Calculated properties

## orthorhombic LuTa3O9 [Pmc2_1]
r²SCAN results
volume: 12.9 Å³ per atom

## hexagonal MgHf12InGe4C6 [P-6]
r²SCAN results
volume: 16.4 Å³ per atom

## orthorhombic ZrAs [Cmcm]
r²SCAN results
volume: 19.7 Å³ per atom
measured: ZrAs (P63/mmc): volume = 20.16 Å³/atom (diffraction)

## monoclinic KGaZrSe4 [C2/m]
HSE06 results
volume: 29.4 Å³ per atom

## orthorhombic CaSn [Cmcm]
PBEsol results
volume: 29.3 Å³ per atom

## hexagonal Ca23PtSb8(BO3)8 [P-6m2]
r2SCANh results
volume: 18.1 Å³ per atom

## monoclinic KBa3InAs2Te2 [P2/m]
r2SCAN+rVV10 results
volume: 37.2 Å³ per atom

## cubic Mg4SnAs4 [P-43m]
r2SCAN+rVV10 results
volume: 25.3 Å³ per atom